Simulation summary

With DD-r²SCANH, we obtain for substitutional silicon on the arsenic site (SiAs) (site 1 of 2) in triclinic CaAsSe₃ (P1) (1 in 6) (remark: doubtful) a calculated maximum gap around the Fermi energy of 1.318 eV.
With hybrid DFT (HSE06), we obtain for tetragonal Ag₃Zr₂ (I4/mmm) a calculated VBM–CBM gap of 0.0 eV.
With DFT (PBEsol), we obtain for the (100) surface of orthorhombic dimolybdenum nitride (Pmmn) (4.3 Å film) an E_vac − EF of 4.1 eV. In experiments on Mo2N (phase not stated), the work function is 5.33 eV.
Calculations on the (0001) surface of rhombohedral SnMgP (R-3m) (9.1 Å film) with DFT (r2SCAN) yield a surface energy γ of 0.3 J/m².
With WC, we obtain for the (110) surface of tetragonal RhMg₂ (I4/mmm) (8.9 Å film) (remark: doubtful) a D(E) averaged from about 0.2 eV below to about 0.2 eV above EF of 0.482 states/eV per atom.
With DFT (PBEsol), we obtain for tetragonal TlCu₄S₃ (P4/mmm) a D(E) averaged from about 0.4 eV below to about 0.4 eV above EF of 0.462 states/eV per atom.
Calculations on Ta4Ag7PdCu4 (I4mm) with N12 yield a D(E) averaged from about 0.4 eV below to about 0.4 eV above EF of 0.522 states/eV per atom.
With AM05, we obtain for tetragonal MgPd₂Y₃ (P4/mmm) a D(E) averaged from about 0.4 eV below to about 0.4 eV above EF of 0.797 states/eV per atom.
Calculations on a neutral palladium interstitial (Pdᵢ) in rhombohedral ZnPdMgBa (R3m) (32-atom cell) with hybrid DFT (HSE06) yield a D(E) averaged from about 0.4 eV below to about 0.4 eV above EF of 0.451 states/eV per atom.
Calculations on tetragonal AlCd₂AgS₄ (I-42m) with DFT-LDA yield an atomic volume of 22 A^3/atom.
Calculations on substitutional manganese on the ruthenium site (MnRu) (site 2 of 2) in monoclinic Al₅Ni₂Ru₃ (P2/m) (11.1% Mn) with DFT (PBEsol) yield a D(E) averaged from about 0.4 eV below to about 0.4 eV above EF of 0.343 states/eV per atom, a DOS spin polarization near EF of -16.94 %, a total spin magnetic moment of the cell of 2.79 μB and a maximum site-projected spin moment of 2.561 μB.
With OFR2, we obtain for In substituting for Al (site 3 of 3) in RuAl6 (Cmcm) (1 in 24) (remark: doubtful: it includes the strain energy of another functional's geometry) a substitutional energy of 0.7 eV.
With DFT-LDA, we obtain for inverse perovskite PbBa₃O an atomic volume of 31 A^3/atom. In the lab, PbBa3O (Pm-3m) shows a volume of 32.54 Å³/atom (diffraction).
Calculations on the (100) surface of tetragonal Zn₂AuBaSi (I4mm) (8.8 Å film) with r²SCAN+SOC yield a surface energy γ of 0.8 J/m².
With HISS, we obtain for the (010) surface of orthorhombic ZnMg₂Si (Amm2) (7.8 Å film) a calculated VBM–CBM gap of 0.0 eV.
With AM05, we obtain for the (100) surface of orthorhombic GaNiLa₂Si₂ (Imm2) (4.1 Å film) (remark: doubtful: it includes the strain energy of another functional's geometry) a surface energy γ of 1.3 J/m².
Calculations on the (101) surface of Co4CuAl5 (P4/mmm) (11.1 Å film) with hybrid DFT (HSE06) yield a calculated VBM–CBM gap of 0.0 eV.
Calculations on the (110) surface of cubic BiIrSc (F-43m) (9.0 Å film) with DFT (PBEsol) yield an E_vac − EF of 4.0 eV.
With hybrid DFT (HSE06), we obtain for a (001) surface slab of NiPd₂ (about 12 Å thick ({110} on the underlying cubic axes)) a D(E) averaged from about 0.2 eV below to about 0.2 eV above EF of 0.332 states/eV per atom, a DOS spin polarization near EF of -39.45 % and a maximum site-projected spin moment of 1.502 μB.
Calculations on Cu substituting for Ni in TaNi3 (Pm-3n) (1 in 24) with hybrid DFT (HSE06) yield a substitutional energy of 0.1 eV.
With hybrid DFT (HSE06), we obtain for a neutral Cu vacancy (6-fold site) in YCu7O12 (Im-3) (40-atom cell, from the pure elements) (remark: doubtful: it includes the strain energy of another functional's geometry) a ΔEf of 3.2 eV.
Calculations on a neutral zinc monovacancy (VZn) in rhombohedral Al₃CrZn₂O₈ (R-3m) (28-atom cell) with DD-r²SCANH (remark: doubtful) yield a calculated maximum gap around the Fermi energy of 1.879 eV.
Calculations on a neutral yttrium monovacancy (VY) in rhombohedral InYSe₃ (R3c) (30-atom cell, from the pure elements) with SCAN (remark: doubtful: it includes the strain energy of another functional's geometry) yield a ΔEf of 6.8 eV.
Calculations on substitutional iodine on the selenium site (ISe) (5-fold site) in orthorhombic barium triselenide (Cmcm) (1 in 24) with DFT (r2SCAN) yield a cell parameter a of 8.304 Å, a b-axis lattice constant of 10.94 Å, a cell parameter along the c axis of 6.033 Å, an average nearest-neighbor distance at the doped site of 3.479 Å and a relative variation of the volume per atom of -0.123 %.
With hybrid DFT (HSE06), we obtain for tetragonal Ba₂SiGeN₄ (I-4) an atomic volume of 15 A^3/atom.
With MACE-MPA-0 (machine-learned potential), we obtain for the (11-20) surface of hexagonal PtMnGe (P-6m2) (4.2 Å film) a surface energy γ of 1.1 J/m².
Calculations on a neutral nitrogen interstitial (Nᵢ) in monoclinic Ta₄CN (C2/m) (36-atom cell, from the pure elements) with DFT (r2SCAN) yield a ΔEf of -1.2 eV.
With hybrid DFT (HSE06), we obtain for the (11-20) surface of Ti3VC2Sb2 (P3m1) (6.4 Å film) (remark: doubtful: it includes the strain energy of another functional's geometry) a surface energy γ of 1.8 J/m².
Calculations on the (110) surface of monoclinic Ba₄GeBr₄ (C2/m) (13.5 Å film) with hybrid DFT (HSE06) yield a ⟨dNN⟩ of 3.183 Å, a geometric slab thickness excluding atomic radii of 13.20 Å and a minimum atomic pair distance r_min of 2.987 Å.
Calculations on P substituting for Se in Ni3Bi2Se2 (I213) (1 in 8) with DFT (PBEsol) yield a substitutional energy of 0.2 eV.
Calculations on a neutral H vacancy in CeC3O6H3 (R3m) (26-atom cell) with DFT (PBEsol) (remark: doubtful) yield a D(E) averaged from about 0.4 eV below to about 0.4 eV above EF of 0.579 states/eV per atom, a DOS spin polarization near EF of 92.00 % and a total spin magnetic moment of the cell of 1 μB.
With BEEF-vdW, we obtain for tetragonal SnIn (I4₁/amd) a mean Fermi velocity ⟨vF⟩ of 11.81 10⁵ m/s.